Calculated properties

[optB86b-vdW] monoclinic SrCrO4: a = 6.727 Å, lattice constant b = 7.390 Å, unit-cell edge length c = 8.596 Å, lattice angle β = 126.71 degrees [observed: a = 7.065, b = 7.376, c = 6.741 Å (monazite-type, P21/n setting, powder XRD, on the paper's own axes)]
[BEEF-vdW] hexagonal Laves phase ScOs2: a = 5.223 Å, unit-cell edge length c = 8.546 Å [observed: a = 5.179, c = 8.484 Å (C14)]
[HSEsol] zinc-blende BeS (space group F-43m, No. 216): a = 4.831 Å [observed: a = 4.865 Å (sphalerite, 298 K)]
[RPBE] CsCl-type CoAl: a = 2.874 Å [observed: a = 2.857 Å (CsCl type)]